1. Y$_{5}$Ru$_{2}$O$_{12}$ (space group C2/m, monoclinic), neutral Vac$_\text{O}$, O-rich growth conditions: r2SCAN E$_{form}$ 3.7 eV
2. YPdIn (space group P$\bar{6}$2m, hexagonal): r2SCAN bulk modulus 95 GPa
3. CdSb2 (space group I4122), (411) surface: r²SCAN+rVV10 γ$_{surf}$ 0.6 J/m²
4. CsSmSiS$_{4}$ (space group P2$_{1}$2$_{1}$2$_{1}$, orthorhombic), O$_\text{i}$: r²SCAN+rVV10 (remark: with the framework broken) E$_{b}$ of one added O atom 1.35 eV
5. Cu$_{2}$MgSnS$_{4}$(112) surface (space group I$\bar{4}$, tetragonal): r2SCAN (remark: may be polar) γ$_{surf}$ 0.6 J/m²
6. Sr2Mg(BO3)2 (space group C2/m): HSE06 calculated band gap E$_{g}$ 6.5 eV [experiment: optical gap 7.21 eV (single crystal, UV cut-off edge in transmission)]
7. TmSb$_{15}$Br$_{48}$(001) surface (space group Cm, monoclinic): r²SCAN+rVV10 γ$_{surf}$ 0.1 J/m²
8. Bi2GeO5 (space group Cmc21): r²SCAN+rVV10 modulus of elasticity in shear 47 GPa, elastic modulus 117 GPa
9. Co4Be3Ge (space group P4/mmm), (211) surface, no spin: r²SCAN+rVV10 γ$_{surf}$ 3.3 J/m²
10. Ti5N2 (space group C2/c): r2SCAN ρ$_{calc}$ 4.83 g/cc, energy relative to the most stable decomposition products 30 meV per atom, cohesive energy per atom 5.93 eV per atom, N(E$_{F}$) 0.52 per eV per atom
11. ZrCoZn (space group Imma, orthorhombic): r2SCAN site magnetic moment (max.) 1.68 μ_B, magnetization 0.22 T, unsigned degree of spin polarisation at E$_{F}$ 4 %, energy gain of the FM state over the most stable alternative spin configuration 46 meV per magnetic atom
12. SrCu$_{2}$O$_{2}$ (space group I4$_{1}$/amd, tetragonal): r2SCAN ρ$_{calc}$ 5.61 g/cc, energy relative to the most stable decomposition products 29 meV per atom, cohesive energy per atom 4.58 eV per atom [experiment: density 5.54 g/cm³ (single crystal, X-ray density, X-ray diffraction)]
13. K$_{2}$Ti$_{4}$O$_{9}$ (space group C2/m, monoclinic): r2SCAN ρ$_{calc}$ 3.44 g/cc, energy relative to the most stable decomposition products 0 meV per atom, cohesive energy per atom 6.18 eV per atom
14. Zr$_{3}$ZnO(150) surface (space group Cmcm, orthorhombic): r2SCAN γ$_{surf}$ 1.8 J/m²
15. WMn$_{2}$Ni$_{9}$ (space group P4/mmm, tetragonal): r2SCAN total magnetic moment per atom 0.0 μB/atom
16. V6CoPd (space group P4/mmm): r2SCAN ΔE$_{f}$ 0.0 eV per atom
17. Al$_{2}$Ge$_{2}$O$_{7}$ (space group C2/c, monoclinic): derived from HSE06, and from the study of self-trapping (r²SCAN, with the carrier's self-interaction removed), with any spin-orbit correction calculated band gap (including any spin-orbit correction) minus the self-trapped electron level depth 3.37 eV
18. BiNbO4 (space group P-1): G0W0 with spin-orbit coupling calculated band gap E$_{g}$ 4.0 eV [experiment: band gap 3.36 eV (powder, diffuse reflectance)]
19. SnGe2Si (space group I-42d): r2SCAN ρ$_{calc}$ 4.92 g/cc, energy relative to the most stable decomposition products 38 meV per atom, cohesive energy per atom 3.88 eV per atom
20. Sr$_{3}$SbBO$_{3}$ (space group P6$_{3}$/mmc, hexagonal): r²SCAN+rVV10 ΔE$_{f}$ -2.6 eV per atom
21. Si$_{53}$B (space group F$\bar{4}$3m, cubic): HSE06 ρ$_{calc}$ 2.33 g/cc, energy relative to the most stable decomposition products 25 meV per atom
22. YCu$_{4}$Al (space group Cmmm, orthorhombic): r2SCAN calculated band gap E$_{g}$ 0.0 eV
23. LuRhSn(11$\bar{2}$1) surface (space group P$\bar{6}$2m, hexagonal): r2SCAN γ$_{surf}$ 1.3 J/m²
24. La4Bi2O9 (space group P1): HSE06 calculated band gap E$_{g}$ 3.6 eV